orthorhombic RhTh3 (#62), (001) facet; r²SCAN; electron work function: 3.16 eV
cubic RhLaSi (#198); r2SCAN+rVV10; E_form: -1.04 eV/atom
orthorhombic AlLi3Se3 (#17); r2SCAN+rVV10; magnetic moment: 0.00 Bohr magnetons per atom
LT-CoLiO2; r²SCAN; mean atomic volume: 7.9 Å^3/atom [experiment: CoLiO2 (R-3m): volume = 8.04 Å³/atom (298 K, diffraction)]
scheelite VSmO4, (001) facet; r²SCAN; surface energy σ: 0.85 J m-2
Ga4SbAs3 (P2221); HSE06; calculated bandgap: 1.02 eV [experiment: GaAs0.75Sb0.25 (alloy, F-43m): band gap = 1.08 eV (film, 300 K, photoemission)]
rhombohedral ZrBr (#166); optB86b-vdW; magnetic moment: 0.00 Bohr magnetons per atom
orthorhombic NaGe2N3 (#36); HSE06; calculated bandgap: 4.01 eV
hexagonal Pt3Cs (#194); GGA-PBE; magnetic moment: 0.00 Bohr magnetons per atom
Zn-doped GaSe (10^17.55 cm⁻³) grown at 800 °C with an anion share of 1; VASP (PBEsol with hybrid band edges) (remark: in holes, at the solubility limit); log10 doping limit (cm⁻³): 15.65
BaBe3O4H (Pmn21); r²SCAN; E_form: -2.59 eV/atom
Si: silicon with 1 As and 1 B added, and 3 Si removed, structure 8d7556; our DFT code (PBEsol); E_rel (start = 0): -0.31 eV
PdPbBi2 (P4/nmm); r²SCAN; crystallographic density Dx: 11.29 g/cm³; signed distance to the hull of all other phases (positive above): 100 meV/atom; energy of cohesion: 2.94 eV/atom; DOS at the Fermi level: 0.63 per eV per atom
PtTh2N2 (P-3m1); r²SCAN; bulk modulus: 128 GPa
monoclinic Cu4Cs3Se4 (#10), (101) facet; GGA-PBE; surface energy σ: 0.11 J m-2
cubic VAu3Te4 (#215); HSE06; calculated bandgap: 0.93 eV
CsSrY2Te4 (R-3m); GGA-PBE; E_form: -1.47 eV/atom
LiPaO3 (R-3m); HSE06; calculated minimum direct energy gap: 5.05 eV
Ba2Rh5B4 (C2/m); r²SCAN; crystallographic density Dx: 7.55 g/cm³; signed distance to the hull of all other phases (positive above): 46 meV/atom; energy of cohesion: 5.57 eV/atom; DOS at the Fermi level: 0.34 per eV per atom
CuTe2I (P21/c), interstitial H; the study of a defect (r2SCAN+rVV10, against HSE06's band edges); defect formation energy E_f (EF at midgap, most favorable chemical potentials): 1.62 eV
cubic TiH2, (111) facet; r2SCAN+rVV10; electron work function: 4.14 eV
tetragonal Ir2SrGe2 (#139), (001) facet; r²SCAN; surface energy σ: 0.95 J m-2
MoS2–WS2 alloy (20% WS2) doped with Nb to 10^17.5 cm⁻³ and grown at 1025 °C at anion share 0.7; VASP (PBEsol with hybrid band edges); log10 p (cm^-3): 16.71; log10 dopant solubility [cm^-3]: 20.46; chemical potential excess over saturation: -1.35 eV
palmierite-type V2Ba3O8; r²SCAN; stabilisation energy of the self-trapped hole relative to the delocalised hole: 0.67 eV; self-trapped hole (STH) level above Ev: 2.06 eV
trigonal Sn2Na2Se3 (#164); HSE06; calculated bandgap: 0.88 eV
cubic RuBa2H6 (#225); HSE06; calculated bandgap: 3.20 eV
tetragonal Rh2CaSi2 (#139), (001) facet, alternative termination; r2SCAN+rVV10; surface energy σ: 1.55 J m-2
trigonal ThK2P2 (#164), (0001) facet; r2SCAN+rVV10; surface energy σ: 0.12 J m-2
orthorhombic NiAcGe2 (#59), (102) facet, NM calculation; r²SCAN; electron work function: 3.30 eV
hexagonal MoB2P4 (#194); HSE06 with spin-orbit coupling; difference between the direct and fundamental band gaps (HSE06+SOC): 0.38 eV; SOC-induced band gap narrowing (HSE06): 0.09 eV
orthorhombic BaBr2 (#61); r²SCAN; E_form: -2.52 eV/atom [experiment: BaBr2 (Pnma): formation enthalpy = -755 kJ/mol (298 K)]
AuCu I, (110) facet; GGA-PBE; surface energy σ: 1.10 J m-2